Simulation summary

We ran DFT-PBE on α-PbCsI₃ and found that its volume is 52.3 Å³ per atom. Experimentally, PbCsI3 (Pnma) has a volume of 44.39 Å³/atom (293 K, diffraction).

When K₂PtBr₄ (potassium platinum bromide) in #123 is calculated with DFT-r2SCAN, the volume is 34.0 Å³ per atom.

We ran r2SCAN+rVV10 on Pb₃EuSe₄ (lead europium selenide) in #65 and found that its volume is 29.0 Å³ per atom.

We ran DFT-r2SCAN on BeW₃N₆ (beryllium tungsten nitride) in #160 and found that its volume is 9.3 Å³ per atom.

When Ca2HfTiO6 in P21/c is calculated with DFT-r2SCAN, the volume is 11.9 Å³ per atom.

We ran DFT-r2SCAN on AcMgAgP2 in P3m1 and found that its volume is 23.5 Å³ per atom.

We ran DFT-r2SCAN on MgAlCrO4 in Imma and found that its volume is 9.9 Å³ per atom.

We ran DFT-PBEsol on Mn₃B₁₀ (manganese boride) in #12 and found that its volume is 7.2 Å³ per atom.

When Tl₄OCNCl₃ in #99 is calculated with DFT-r2SCAN, the volume is 24.7 Å³ per atom.

We ran DFT-PBE on ReRuBe₂Si₂ (rhenium ruthenium beryllium silicide) in #99 and found that its volume is 11.6 Å³ per atom.

When RbAlH₂ (rubidium aluminum hydride) in #63 is calculated with DFT-r2SCAN, the volume is 21.3 Å³ per atom.

We ran DFT-r2SCAN on Mg₂NiGe (magnesium nickel germanide) in #194 and found that its volume is 16.9 Å³ per atom.

We ran r2SCAN+rVV10 on orthorhombic perovskite NbRbO₃ and found that its volume is 13.5 Å³ per atom. As measured, it has a volume of 13.63 Å³/atom (300 K, diffraction).

We ran DFT-r2SCAN on LiDyS₂ (lithium dysprosium sulfide) in #166 and found that its volume is 20.5 Å³ per atom.

When RbIF₆ in #225 is calculated with DFT-PBE, the volume is 28.9 Å³ per atom.

When intermetallic SrPt in #225 is calculated with DFT-r2SCAN, the volume is 28.6 Å³ per atom.